When a silicon substitutional on nitrogen (SiN) (site 4 of 5) in YSc3InN5 (R3m) (1 out of 15) is calculated with DFT (PBEsol), the energy of substitution is 5.93 eV.

When YTlBr4 (010) (Cmmm) (film 20.9 angstroms in thickness) is calculated with DFT (PBE), the electron affinity (EA) is 3.53 eV.

When a platinum substitutional on gold (PtAu) in AuCu3 (P-6m2) (25% Pt doping) is calculated with DFT (PBEsol) (remark: doubtful), the density of states within about 0.4 eV of the Fermi energy is 0.330 states/eV per atom.

We ran PET-MAD-S 1.6 (machine-learned potential) on the (11-20) surface of PdTe2 (P-3m1) (6.1 Å film) and found that its γ_surf is 0.54 J m-2.

When Li4AgCl3Br2 (Immm) is calculated with WC, the calculated Eg is 2.80 eV.

When ordered ZnTe0.25S0.25Se0.5 (Pm) is calculated with MACE-MPA-0 (machine-learned potential), the Hill-averaged shear modulus GH is 22.66 GPa, the VRH Young's modulus is 59.55 GPa, the highest Gamma-point phonon wavenumber of the calculated cell is 257.7 cm^-1, the isotropic Poisson ratio (VRH) is 0.314, the polycrystalline longitudinal sound velocity is 4.102 km s⁻¹ and the polycrystalline transverse sound velocity is 2.136 km s⁻¹.

We ran DFT-LDA on ordered Ga0.5Al0.5As (100) (C2) (film 14.2 angstroms in thickness) (remark: doubtful: it includes the strain energy of another functional's geometry) and found that its γ_surf is 0.86 J m-2.

We ran PBE+D3(BJ) on As substituting for Te in PtTe2 (P-3m1) (1 in 18) and found that its energy of substitution is 0.24 eV.

When TiIn (110) (P4/mmm) (film 6.3 angstroms in thickness) is calculated with DFT (PBE), the electron work function is 4.08 eV.

When a neutral Ag vacancy (next to 9 Ag and 3 In) in Ag3In (P-3m1) (36-atom cell) is calculated with r2SCAN meta-GGA, the average outward movement of the atoms coordinating the defect site is -0.029 angstrom and the largest displacement of a host atom is 0.092 angstrom.

When Mg3Zn2CdTe6 (P31m) is calculated with GLLB-SC, the CBM effective mass is 0.14 m0.

When Cd3Ag2Hg10Te15 (C2) (middle pair) is calculated with r2SCAN meta-GGA (remark: doubtful), the pair association energy (negative favors association) is 0.100 eV.

We ran DFT (PBE) on a nitrogen substitutional on oxygen (NO) in Li8ZrO6 (R-3) (16.7% N doping) and found that its net μ_spin per cell is 1 μ_B and its highest spin moment of any atom is 0.876 μ_B.

When a neutral titanium vacancy (VTi) (site 2 of 2) in ordered Ba0.5Sr0.5TiO3 (R3m) (periodic cell with 30 atoms) is calculated with DFT (PBE), the highest spin moment of any atom is 0.802 μ_B.

When ZrGeTe (100) (P4/nmm) (film 9.6 angstroms in thickness) is calculated with HSE06+D3(BJ), the calculated Eg is 0.00 eV. In the lab, bulk ZrGeTe (tetragonal ZrSiS-type (PbFCl-type), P4/nmm) shows a band gap of 0 eV (metallic, no gap).

When ScAlO3 (R-3) is calculated with DFT (PBE), the εs is 16.5.